Simulation summary

| Crystal | Symmetry | Case | lab value | Functional | Remark | Result |
|---|---|---|---|---|---|---|
| Fe13 Si2 | #2 | - | - | DFT-r2SCAN | - | K_0 171 GPa |
| Bi2 Ca1 Se4 | #166 | (0001) face | - | band alignment (HSE06, as a correction to r2SCAN+rVV10) | - | HSE06 limiting barrier height for carriers from InP -0.55 eV; hole barrier height Φ_h from InP (HSE06, most stable facet) 0.30 eV; conduction-band discontinuity with respect to InP (HSE06 hybrid functional, lowest-energy surface) -0.55 eV |
| Ca1 Pb7 | #123 | - | - | DFT-r2SCAN | - | formation energy per atom -0.17 eV atom⁻¹ |
| Ag1 Al1 | #187 | - | Ag1 Al1 (R-3m): volume = 17.18 Å³/atom (diffraction) | DFT-r2SCAN | - | mean atomic volume 16.4 Å³ per atom |
| O32 Si7 Zn16 Zr1 | #82 | - | - | r2SCANh | - | mean atomic volume 11.5 Å³ per atom |
| Lu2 Se1 | #194 | - | - | DFT-r2SCAN | - | shear modulus of elasticity 45 GPa; tensile modulus 111 GPa |
| Ruddlesden–Popper Sr₃Ti₂O₇ | #139 | - | - | DFT-r2SCAN | - | elongation of the equilibrium morphology 1; equilibrium morphology flatness 1.33; Wulff area fraction of the main facet family 40 %; Wulff-shape surface energy Σγ_hkl A_hkl/ΣA_hkl 0.97 J m⁻²; formation energy of a 5 nm nanoparticle -3.288 eV atom⁻¹; sphericity of the Wulff shape 0.88 |
| Mo1 Ti1 Zr1 | #74 | - | - | DFT-r2SCAN | - | ρ 7.04 g cm⁻³; formation energy ΔE_cp relative to the most competing phases 23 meV per atom; cohesive energy per atom 5.39 eV atom⁻¹; Fermi-level density of states 1.14 per eV per atom |
| Ag2 K2 Se4 Sn1 | #13 | (10-2) face | - | r2SCAN+rVV10 | - | surface energy per unit area 0.38 J m⁻² |
| Mo11 O48 Sn1 W12 | #65 | - | - | r2SCAN+U | - | mean atomic volume 11.8 Å³ per atom |
| Ho1 Te2 Tl1 | #166 | (0001) face | - | r2SCAN+rVV10 | - | surface energy per unit area 0.32 J m⁻² |
| As2 Li3 Pt3 | #63 | - | - | DFT-r2SCAN | - | net magnetization 0.00 μ_B/atom |
| Eu3 In1 O1 | #221 | (100) face | - | RPBE | - | E_ads(H) from RPBE -0.63 eV; NH adsorption energy (RPBE) -1.02 eV; RPBE adsorption energy of H relative to that of NH 0.39 eV |
| Co6 Fe1 In3 | #11 | (100) face | - | DFT-r2SCAN | - | surface energy per unit area 1.05 J m⁻² |
| B1 C1 Fe2 Sc1 | #63 | - | - | DFT-r2SCAN | - | formation energy per atom -0.35 eV atom⁻¹ |
| NdHfSbO6 | P312 | - | - | DFT-HSE06 | - | formation energy per atom -2.77 eV atom⁻¹ |
| Cr1 Pd16 Si15 | #8 | - | - | DFT-r2SCAN | - | net magnetization 0.00 μ_B/atom |
| Ca1 O4 Y2 | #62 | - | - | DFT-r2SCAN | - | total (electronic + ionic) dielectric constant 23.0 |
| InAlP2 | P-4m2 | Ag on In's site | - | the study of a defect (r2SCAN, along one configuration coordinate) | - | full width at half-maximum (FWHM) of the defect-related PL band at room temperature 0.23 eV; defect electron-phonon coupling strength (Huang-Rhys S) 4.5 |
| Cu2ZnSiTe2Se2 | C2 | V on Si's site | - | r2SCAN, against HSE06's band edges | - | E_A − E_V 0.67 eV; depth of the deepest CTL from the closest band edge 0.67 eV |
| β-iron disilicide | - | - | smallest direct gap = 0.85 eV (β, 298 K, optical measurements) | DFT-HSE06 | - | calculated direct band gap 1.69 eV |
| Ba2 Bi2 O5 | #14 | - | - | DD-r2SCANH with spin-orbit coupling | - | DD-r2SCANH minimum direct gap minus fundamental gap 0.05 eV |
| B3 Ba3 O9 Y1 | #148 | (02-21) face | - | DFT-r2SCAN | perhaps lowered by a distortion | surface energy per unit area 0.86 J m⁻² |
| As2 Ba5 O2 | #46 | - | - | DFT-HSE06 | - | calculated direct band gap 1.83 eV; calculated band gap with SOC 1.69 eV |